{"compound": "Zr2NiSi", "space_group": "P21/m, monoclinic", "method": "HSE06", "cell volume per atom [Å3/atom]": 17.3}
{"compound": "HfTeH2", "space_group": "R-3m, rhombohedral", "method": "optB88-vdW", "cell volume per atom [Å3/atom]": 14.8}
{"compound": "fluorite-type PtSn2", "space_group": "Fm-3m, cubic", "measured": "volume = 22.25 Å³/atom (diffraction)", "method": "r2SCAN-L", "cell volume per atom [Å3/atom]": 23.3}
{"compound": "Mg4IrPdIn2", "space_group": "P-6m2, hexagonal", "method": "HSE06", "cell volume per atom [Å3/atom]": 19.6}
{"compound": "BaAg2SiSe4", "space_group": "I222, orthorhombic", "method": "LDA", "cell volume per atom [Å3/atom]": 24.4}
{"compound": "Ge4Se3S", "space_group": "Pm, monoclinic", "method": "rVV10", "cell volume per atom [Å3/atom]": 24.3}
{"compound": "Sr3Ag2Mg2P4", "space_group": "P-3m1", "system": "+2% biaxial strain in the (10-10) plane", "method": "r2SCAN", "cell volume per atom [Å3/atom]": 24.0}
{"compound": "K2Mg2Si2O7", "space_group": "P-31m, trigonal", "method": "LDA", "cell volume per atom [Å3/atom]": 11.0}
{"compound": "SbRh3", "space_group": "Pm-3m, cubic", "system": "+2.4% biaxial strain in the (001) plane", "method": "LDA", "cell volume per atom [Å3/atom]": 15.1}
{"compound": "Ca2MgNBi", "space_group": "P4/mmm", "method": "HSE06", "cell volume per atom [Å3/atom]": 21.3}
{"compound": "HfMo2O8", "space_group": "P-3m1", "method": "HSE06+D3", "cell volume per atom [Å3/atom]": 16.3}
{"compound": "KTlI2", "space_group": "R3m, rhombohedral", "system": "+1.5% uniaxial strain along [11-20]", "method": "PET-OMat-S (machine-learned potential)", "cell volume per atom [Å3/atom]": 46.5}
{"compound": "ScAl2Si", "space_group": "I4/mmm, tetragonal", "method": "HISS+SOC", "cell volume per atom [Å3/atom]": 16.6}
{"compound": "Cu3Ni", "space_group": "Pm-3m, cubic", "method": "PBEsol", "cell volume per atom [Å3/atom]": 11.0}
{"compound": "RhSn2", "space_group": "Fm-3m, cubic", "measured": "RhSn2 (I4/mcm): volume = 19.25 Å³/atom (diffraction)", "method": "M06-SX", "cell volume per atom [Å3/atom]": 21.1}
{"compound": "SrCaY2Au4Zn4", "space_group": "C2/m, monoclinic", "method": "SOGGA", "cell volume per atom [Å3/atom]": 21.3}
{"compound": "tetragonal PtS", "system": "-0.5% uniaxial strain along [100]", "measured": "unstrained PtS (P42/mmc): volume = 18.36 Å³/atom (diffraction)", "method": "revTPSS", "cell volume per atom [Å3/atom]": 18.5}
{"compound": "BaRh2Cd", "space_group": "R-3m", "method": "PET-OMat-S (machine-learned potential)", "cell volume per atom [Å3/atom]": 26.5}
{"compound": "CaSi2", "space_group": "P4332", "measured": "CaSi2 (P-3m1): volume = 22.25 Å³/atom (diffraction)", "method": "PET-OMAD-S (machine-learned potential)", "cell volume per atom [Å3/atom]": 21.1}
{"compound": "pseudowollastonite-type SrSiO3", "system": "+1.6% biaxial strain in the (100) plane", "measured": "unstrained SrSiO3 (C2/c): volume = 14.87 Å³/atom (293 K, diffraction)", "method": "HSE06", "cell volume per atom [Å3/atom]": 15.3}
{"compound": "NbHfTaC3", "space_group": "Imm2", "method": "AM05", "cell volume per atom [Å3/atom]": 11.4}
{"compound": "Zn4S2SeTe", "space_group": "R3m, rhombohedral", "method": "vdW-DF3-opt2", "cell volume per atom [Å3/atom]": 22.5}
{"compound": "As4Se4I3Br", "space_group": "Cm, monoclinic", "method": "MACE-MPA-0+D3(BJ) (machine-learned potential)", "cell volume per atom [Å3/atom]": 29.2}
{"compound": "gray tin (Sn)", "measured": "volume = 34.19 Å³/atom (diffraction)", "method": "PBEsol", "cell volume per atom [Å3/atom]": 35.0}
{"compound": "In2Al4AsPSb4", "space_group": "Cm, monoclinic", "method": "r2SCAN", "cell volume per atom [Å3/atom]": 28.5}
{"compound": "Ta2GaC", "space_group": "R3m, rhombohedral", "method": "HSE06", "cell volume per atom [Å3/atom]": 14.1}
{"compound": "Ba2Cu2HfSeS4", "space_group": "C2/m, monoclinic", "method": "MACE-MPA-0 (machine-learned potential)", "cell volume per atom [Å3/atom]": 23.8}
{"compound": "AgNa2YCl6", "space_group": "R3, rhombohedral", "method": "LDA", "cell volume per atom [Å3/atom]": 23.5}
{"compound": "Sn2PtS3Se3", "space_group": "P3m1, trigonal", "system": "at 2 GPa", "method": "HSE06+D3(BJ)", "cell volume per atom [Å3/atom]": 20.6}
{"compound": "Li2HfCl6", "space_group": "R-3, rhombohedral", "system": "-2% uniaxial strain along [11-20]", "method": "optB88-vdW", "cell volume per atom [Å3/atom]": 21.8}
{"compound": "Cs3La2ScS6", "space_group": "Cm, monoclinic", "method": "HSE06", "cell volume per atom [Å3/atom]": 30.5}
{"compound": "Cs2HgGeCl6", "space_group": "Fm-3m, cubic", "method": "WC", "cell volume per atom [Å3/atom]": 29.1}